Computed values

| Formula | Symmetry | Case | Theory | Remark | Result | lab value |
|---|---|---|---|---|---|---|
| MgAs2 | I4122 | pressurized to 2 GPa | HSE06 | - | computed min. direct gap 1.545 eV | - |
| NaFeO6Cl | P312 | - | MACE-MPA-0 (machine-learned potential) | doubtful: it relaxed to a cell whose proportions differ from the given one's by over 8%; without LO-TO splitting | ω_max(Γ) 645 1/cm | - |
| Ba4SrAu2S8 | I4/mmm | - | r2SCAN+D4 | - | formation enthalpy -1.68 eV atom⁻¹ | - |
| ScGe2SbTe5 | Cm | - | PET-OMat-S (machine-learned potential) | without LO-TO splitting | ω_max(Γ) 201 1/cm | - |
| AgAl5 | P2/m | - | PET-OMat-S (machine-learned potential) | - | compression modulus 81 GPa | - |
| MnP-type zirconium monotelluride | - | - | PBEsol | - | cell volume per atom 23.7 A^3/atom | volume = 24.20 Å³/atom (293 K, diffraction) |
| MgYScNi2 | I-4m2 | - | SevenNet-0 (machine-learned potential) | - | cell volume per atom 19.1 A^3/atom | - |
| MnGa2Sn6 | P-62m | - | r2SCAN | not the ground state; without LO-TO splitting | ω_max(Γ) 164 1/cm | - |
| Ca2PbSe3 | P-3m1 | - | HSE06 | - | computed E_g 2.35 eV | - |
| Au6BSn2 | Fm-3m | - | HSE12 | - | lowest optical phonon frequency at Γ (imaginary shown as negative) 30.05 1/cm | - |
| SrLaIr | P3m1 | - | LDA | doubtful | ⟨v_F⟩ 3.301 10⁵ m/s | - |
| MoIrPt8 | P4/m | - | MS-B86bl | - | mean density of states in a window of roughly ±0.4 eV centred on E_F 0.929 states/eV per atom | - |